DFT (PBEsol) run on Al2Pd (space group Fm-3m) finished: E_form = -0.61 eV per atom
DFT (PBEsol) run on GeNi2Pd2Si (space group P4/mmm), (2,2) superlattice finished: E_form = -0.42 eV per atom
r²SCAN+D3(BJ) run on MoNbS4 (space group R3m), (2,2) superlattice finished: E_form = -1.16 eV per atom
AM05 run on Cu2GeLa2SiZn4 (space group Pmm2), (1,1) superlattice (remark: doubtful: it includes the strain energy of another functional's geometry) finished: E_form = -0.40 eV per atom
DFT (PBEsol) run on BaCuSb (space group P63/mmc) finished: E_form = -0.71 eV per atom
MACE-MPA-0 (machine-learned potential) run on CaGa8La2Mg (space group P-4m2), (2,2) superlattice finished: E_form = -0.41 eV per atom
DFT (r2SCAN) run on ORhSr (space group P42/mmc) finished: E_form = -1.39 eV per atom
DFT (PBEsol) run on CuAl5 (space group P4/mmm) finished: E_form = -0.06 eV per atom
MACE-MPA-0 (machine-learned potential) run on NbPd3 (space group Pmmn) finished: E_form = -0.42 eV per atom
optPBE-vdW run on CoMoAs2 (space group P63/mmc) finished: E_form = -0.23 eV per atom
DFT (LDA) run on PdSc (space group Pm-3m) (remark: doubtful: it includes the strain energy of another functional's geometry) finished: E_form = -0.93 eV per atom [experiment: formation enthalpy = -179 kJ/mol]
PET-MAD-S 1.6 (machine-learned potential) run on S3TaTe (space group Ama2) finished: E_form = -0.64 eV per atom